Compound, Space group, Case, experimental value, Method, Remark, Volume [A^3/atom]
GaInAu2O4, No. 12, -2% [001] uniaxial strain, -, PET-MAD-S 1.6 (machine-learned potential), -, 13
HfMo2N3, P63/mmc, -, -, DFT-PBE, -, 11
SnTiBa2O6, No. 123, -, -, SevenNet-l3i5 (machine-learned potential), -, 14
body-centered cubic Au, -, -, "Au (Fm-3m): volume = 16.88 Å³/atom (293 K, diffraction)", DFT-PBEsol, -, 17
LiCaAs, No. 189, -, -, PET-OMAD-S (machine-learned potential), -, 20
Bi2Sb2SeTe5, No. 160, "biaxial ε_∥ = -2.25%, (0001) plane", -, PBE+D3(BJ), -, 31
CoMn, No. 187, -, -, DFT-PBEsol, -, 10
FeCuZnAl, P4mm, at 8 GPa, -, MACE-MPA-0 (machine-learned potential), -, 12
bct In, -, "biaxial ε_∥ = +3%, (001) plane", unstrained In (I4/mmm): volume = 25.49 Å³/atom (diffraction), PET-OMAD-S (machine-learned potential), -, 26
In2AlAs2Sb, Imm2, -, -, DFT-PBEsol, -, 28
Hf2BiNaO6, No. 225, -, -, r²SCAN+rVV10, -, 13
Nb2ZrTi3N6, No. 156, -, -, DFT-r2SCAN, -, 10
MnFePd3Ni3, Amm2, -, -, DFT-PBEsol, -, 13
SnPt2, No. 194, under 20 GPa pressure, -, DFT-PBEsol, -, 15
TiSnSr2O6, No. 87, -, -, DFT-PBE, -, 13
Ag3In3Bi2, Pm, at 6 GPa, -, DFT-PBEsol, -, 22
Si4C3Ge, No. 38, +2.4% [010] uniaxial strain, -, SevenNet-0 (machine-learned potential), -, 13
MnP-type NiGe, -, -, volume = 13.40 Å³/atom (diffraction), MACE-MPA-0 (machine-learned potential), -, 14
L11 CuPt, -, under 3 GPa pressure, -, MEAM (force field), -, 14
Li2SnWO6, R3, -, -, PET-OMat-S (machine-learned potential), -, 11
Ge5Si, P-3m1, -1% biaxial strain in the (0001) plane, -, PET-OMAD-S (machine-learned potential), -, 22
Zn5Ni4Pt, No. 12, +1.5% [100] uniaxial strain, -, DFT-PBEsol, -, 12
YHf2Zr, Pmm2, +3.6% uniaxial strain along [001], -, revPBE, -, 26
In2Sr, No. 194, -, -, PET-OMAD-S (machine-learned potential), -, 29
MoNbN2, No. 164, -, -, MACE-MPA-0 (machine-learned potential), -, 10
Pt5Ca, No. 191, -, -, DFT (LDA), -, 18
PtNbSSe3, No. 156, -, -, PBE+D3(BJ), -, 20
NbTa2N3, No. 44, +3.6% [001] uniaxial strain, -, DFT-PBEsol, -, 11
BaSrHfTiO6, Pmmm, -1.5% uniaxial strain along [001], -, MACE-MPA-0 (machine-learned potential), -, 13
CoNiO2, R-3m, +1.2% biaxial strain in the (11-20) plane, -, DFT-PBE, -, 9
MnS, No. 194, -, MnS (F-43m): volume = 21.95 Å³/atom (diffraction), DFT-PBEsol, not the ground state, 12
Cu2LiNaSe2, No. 99, +1.5% [001] uniaxial strain, -, DFT-PBEsol, -, 17